Benchmark for NdCuSb2 (P4/nmm)

### Volume
| source | value | notes |
|---|---|---|
| r2SCAN+rVV10 | 23.8 Å³/atom | calculated |
| r2SCAN | 24.1 Å³/atom | calculated |
| measured | 23.15 Å³/atom | diffraction |